{"formula": "SrRu2O6", "sg": "P-31m", "case": "-4.5% biaxial strain in the (0001) plane", "xc": "LDA", "volume [Å³/atom]": 12.7}
{"formula": "tetragonal InCuNi2", "sg": "P4/mmm, no. 123", "xc": "HSE12s", "lowest optical phonon at the zone centre (negative if imaginary) [cm⁻¹]": 117.2}
{"formula": "Ag2InGaSe4", "sg": "I-42m", "xc": "HSE06", "theoretical smallest direct gap [eV]": 0.824, "hole mass (harmonic mean over directions) [m_e]": 0.239, "expt.": "AgGa0.5In0.5Se2 (alloy, I-42d): band gap = 1.4 eV (optical transmission edge)"}
{"formula": "L12 Cu3Al", "xc": "rSCAN", "volume [Å³/atom]": 12.1}